DFT results

## KInSe2 in No. 15
HSE results
lattice constant a: 11.578 Å
lattice constant b: 11.586 Å
lattice constant c: 15.778 Å
cell angle β: 99.53 degrees

## rocksalt BaO in No. 225
BEEF-vdW results
elastic constant C33: 113 GPa
elastic constant C44: 36.1 GPa
elastic constant C66: 36.1 GPa
measured: C44 34.4 GPa (rocksalt)

## RbY(TeO3)2 in Pnma, on the r2SCAN structure
r2SCAN with spin-orbit coupling results
calculated band gap: 3.49 eV

## scheelite SrWO4
PBE+U results
static dielectric constant: 9.7
measured: static permittivity 7.9 (ceramic, microwave frequency)

## α-Sb2O3
r²SCAN results
formation energy: -1.41 eV per atom
measured: formation enthalpy -708.8 kJ/mol (cubic, 298 K)

## Ba2CuTeO6 in C2/m
MS2 results
lattice constant a: 10.288 Å
lattice constant b: 5.715 Å
lattice constant c: 10.148 Å
cell angle β: 107.60 degrees

## CsGdZnTe3 in No. 63
RPBE results
formation energy: -1.14 eV per atom

## olivine-type LiNiPO4
revPBE results
calculated least direct gap: 1.53 eV
measured: optical gap 5.1 eV (powder, main absorption edge in diffuse reflectance)

## Pb7Bi4Se13 in No. 12
PBE+D3 results
volume: 28.9 Å³ per atom
measured: volume 28.43 Å³/atom (100 K, diffraction)

## BaCuSeF in No. 129
AM05 results
calculated band gap: 1.36 eV
measured: band gap 3.0 eV (optical measurement)

## CsNbB2O6 in No. 31, on the r2SCAN structure
QSGW with the vertex results
calculated band gap: 6.65 eV

## C14 Laves phase NbFe2 in P63/mmc
LDA results
volume: 12.0 Å³ per atom

## MoI2 in No. 64
r2SCAN+D3 results
spin moment of Mo: 0.00 μB

## Ba4Ge3S9Cl2 in No. 173
AM05 results
lattice constant a: 9.868 Å
lattice constant c: 12.110 Å
measured: a = 9.82, c = 12.054 Å (hexagonal)

## alpha-Gd
LDA results
lattice constant a: 3.478 Å
lattice constant c: 5.517 Å
measured: a = 3.636, c = 5.783 Å (hexagonal)

## defect chalcopyrite CdIn2Te4 in I-4, on the r2SCAN+rVV10 structure
r2SCAN+rVV10 with independent particles and HSE06's gap, where absorption reaches 1 per μm results
calculated optical gap: 1.72 eV
measured: band gap 1.27 eV (optical absorption)